Computed values

Au1 Cd2 Ga1 Te4 [I-42m] by HSE => theoretical Eg 0.9 eV
Ba1 I1 La1 O2 [P2_1/m] by r2SCAN+rVV10 => atomic volume 27 Å^3/atom
In3 Y4 Zn1 [P4/mmm] by r²SCAN => imaginary dielectric function ε2 (interband only) at 0.5 eV 22, imaginary dielectric function ε2 (interband only) at 0.75 eV 26, imaginary dielectric function ε2 (interband only) at 1 eV 30, imaginary dielectric function ε2 (interband only) at 1.25 eV 31, imaginary dielectric function ε2 (interband only) at 1.5 eV 32, imaginary dielectric function ε2 (interband only) at 2 eV 23
V4NiPt5 [P4/mmm] by r2SCAN+SOC => local orbital moment on Ni for spin quantisation along the c axis 0.056 μB, orbital moment per Ni atom (M ∥ a) 0.053 μB
TlAg2CrCl8 [P2/m] by r2SCAN+U+rVV10 => Tl 6s orbital occupancy per atom 1.1, barycentre of the filled part of the Tl 6s band referenced to the valence band edge Ev -6.88 eV, Tl 6p orbital occupancy per atom 1.3, Ag 4d orbital occupancy per atom 9.9, barycentre of the filled part of the Ag 4d band referenced to the valence band edge Ev -2.06 eV, Cr 3d orbital occupancy per atom 4.5
Al1 In1 Sc1 Y1 [P4mm] by r²SCAN => mean Bader atomic volume of yttrium 18.1 Å3, mean Bader atomic volume of scandium 13.2 Å3, mean Bader atomic volume of indium 31.4 Å3, mean Bader atomic volume of aluminum 28.6 Å3
Ni2 O6 Sb1 Y1 [R3], Mössbauer signal from 121Sb nuclei by r²SCAN => δIS (Sb, rel. to InSb) 7.39 mm/s, e²qQ for Sb -0.63 mm/s, EFG tensor eigenvalue Vzz for Sb 1.45 ×10²¹ V/m², Sb quadrupolar asymmetry parameter ηQ 0.00
LaCu5In7 [Imm2] by r²SCAN => imaginary dielectric function ε2 (interband only) at 3 eV 15, imaginary dielectric function ε2 (interband only) at 5 eV 5.5
As1 Sb1 [R-3m] by r2SCAN+rVV10 => average QTAIM charge of Sb 0.31 e, average QTAIM charge of As -0.31 e
Lu5Rh3 [P63/mcm] by r²SCAN => Fermi-level DOS projected onto Lu 5d orbitals (per eV per Lu atom) 0.62, Fermi-level DOS projected onto Lu 4f orbitals (per eV per Lu atom) 0.003, Fermi-level DOS projected onto Rh 4d orbitals (per eV per Rh atom) 0.26
Au3 Nb13 [Pmmm] by r²SCAN => lightness (L*) 85, a* coordinate in CIELAB color space 0.00, yellowness (b*) 2, colour coordinate C* (CIELAB) 2
MnNi2 [Cmcm] by r²SCAN => net magnetization 1.67 T, spin polarization P at the Fermi energy -40 %
Ge4 Ir3 Ni1 Sr2 [P-4m2] by r²SCAN => EFG tensor eigenvalue Vzz for Sr 2.61 ×10²¹ V/m², Sr quadrupolar asymmetry parameter ηQ 0.50, abs(CQ) for Sr 19.2 MHz, highest zero-field quadrupole resonance frequency of the Sr nuclei 3.14 MHz, EFG tensor eigenvalue Vzz for Ni -2.35 ×10²¹ V/m², Ni quadrupolar asymmetry parameter ηQ 0.00
F1 K1 Mo2 O6 [C2/c] by r²SCAN => density-of-states mass of conduction electrons 7.8 m0, effective conduction band density of states (300 K) 5.4e+20 per cm³, energy difference between the first and second conduction bands 0.05 eV, mh* 7.0 m0, effective hole mass for density of states calculations 8.3 m0, effective valence band density of states (300 K) 6.1e+20 per cm³
Rb3 Sb1 Se4 [I-43m] by r2SCAN+rVV10 => conduction-band effective mass 0.81 m0
MnC6O6N2H6S2F6 [P-1] by r2SCAN+U+rVV10 => average QTAIM charge of Mn 1.65 e, average QTAIM charge of C 0.98 e, average QTAIM charge of O -1.40 e, average QTAIM charge of N -1.42 e, average QTAIM charge of H 0.12 e, average QTAIM charge of S 3.48 e
VW4Mo [P-3m1] by r²SCAN => unscreened Drude plasma energy 6.83 eV, lowest principal unscreened plasma frequency 6.44 eV, lowest volume plasmon energy Ep 15.91 eV, plasmonic FOM (−Re ε/Im ε) at 633 nm 0.03, solar-weighted absorptance of an optically thick sample 37 %, visible light transmission (VLT) through a 10 nm film 18 %
Fe7Pd6 [Pbam] by r²SCAN => formation energy -0.1 eV atom⁻¹
Na2H2P2O7·6H2O [C2/c] by r2SCAN+rVV10 shifted to the HSE06 gap => static index of refraction (electronic only) 1.48, electronic dielectric constant 2.19, refractive index at a wavelength of 589 nm 1.49, long-wavelength Δn 0.015, optical birefringence at 589 nm 0.015, Abbe number Vd 87 [measured: Na2H2P2O7(H2O)6 (phase not stated): refractive index 1.4645 (at 589 nm, anisotropic crystal)]
Al1 N1 Sc3 [Pm-3m] by r²SCAN => Sc–N nearest-neighbor distance 2.20 Å, Sc–Al nearest-neighbor distance 3.11 Å
Rh5 Ru3 [Pmm2] by r²SCAN => free-carrier plasma frequency 5.82 eV, root-mean-square Fermi velocity 3.93 ×10⁵ m/s, product of resistivity and mean free path 6.45 ×10⁻¹⁶ Ω m², lowest free-carrier plasma energy 4.89 eV, max. plasma freq. 6.54 eV, product of bulk resistivity and mean free path (ρ0λ) along the optimal axis 5.25 ×10⁻¹⁶ Ω m²
cubic CsPbBr3 by r2SCAN+rVV10 => atomic volume 41 Å^3/atom [measured: volume 40.45 Å³/atom (diffraction)]
Bi2 Np1 S6 Tl2 [C2/m] by r2SCAN+rVV10 shifted to the HSE06 gap => theoretical absorption onset relative to the band gap 0.20 eV, photon energy at which the direct absorption coefficient reaches 10 μm⁻¹ 3.33 eV, absorption coefficient at 589 nm from direct transitions 0.00 per μm, theoretical maximum power conversion efficiency of a 0.5 μm thick solar cell from direct absorption 13.3 %
Ir1 Sr1 Zn2 [R3m] by r²SCAN => Ir–Zn nearest-neighbor distance 2.51 Å, minimum Zn–Zn interatomic distance 2.60 Å, Sr–Zn nearest-neighbor distance 3.02 Å
La1 Ni8 Y3 [R3m] by r²SCAN => minimum Ni–Ni interatomic distance 2.51 Å, Y–Ni nearest-neighbor distance 2.92 Å, La–Ni nearest-neighbor distance 2.97 Å
Ag1 K4 Pu3 S8 [C2/m] by r2SCAN+rVV10 => K 3p orbital occupancy per atom 6.0, centroid of the occupied K 3p PDOS (EF = 0) -13.87 eV, Ag 4d orbital occupancy per atom 9.9, centroid of the occupied Ag 4d PDOS (EF = 0) -3.00 eV, Pu 6d orbital occupancy per atom 2.3, Pu 5f orbital occupancy per atom 5.1
Ga2 Ir3 La5 [I2_13] by r²SCAN => shear modulus of elasticity 21.6 GPa, modulus of elasticity in tension 59.3 GPa, negative ratio of transverse to axial strain 0.37, ρ_calc 9.44 g/cc, bulk modulus −V(∂P/∂V) 78.2 GPa, elastic anisotropy index Aᵁ 0.12
F8 Hg1 Na2 Pd1 [P2/m] by r²SCAN => EFG tensor eigenvalue Vzz for Na -0.53 ×10²¹ V/m², Na quadrupolar asymmetry parameter ηQ 0.20, abs(CQ) for Na 1.33 MHz, highest zero-field quadrupole resonance frequency of the Na nuclei 0.668 MHz
Cu1 Te3 [R-3m] by r2SCAN+rVV10 => hyperbolic window width 0.00 eV, interband ε2 averaged over 800–2500 nm 76
Bi1 Ga1 In1 [P2_1/m] by r2SCAN+rVV10 => imaginary dielectric function ε2 (interband only) at 3 eV 8.4, imaginary dielectric function ε2 (interband only) at 5 eV 3.0
Sr4Ru4O11 [P1] by HSE => theoretical lowest direct bandgap 0.41 eV
Ag1 Ni1 O6 Pd2 [C2/m] by HSE => maximum absolute local magnetic moment on Ni (atomic-sphere integration) 0.93 μB